Calculated properties

1. cubic cadmium fluoride (1 1 1), 6.2 Å slab: HSE06@PBE calculated Eg 5.31 eV; vs observed: bulk CdF2 (Fm-3m): band gap 8.0 eV (approximate value)
2. orthorhombic Al3 Cs1 in F222, Cd replacing Al (4-fold site), 1 out of 18: r²SCAN energy of substitution 0.10 eV
3. skippenite (Bi2Se2Te) in R-3m: HSE06@PBE calculated direct gap Eg,dir 0.956 eV; vs observed: Bi2Se2Te (alloy, R-3m): band gap 0.25 eV (ARPES at 10-80 K)
4. wurtzite aluminum nitride (10-10), 5.4 Å slab: GGA-PBEsol mean NN distance 1.796 Å, film thickness (nucleus to nucleus) 3.511 Å, shortest interatomic contact 1.774 Å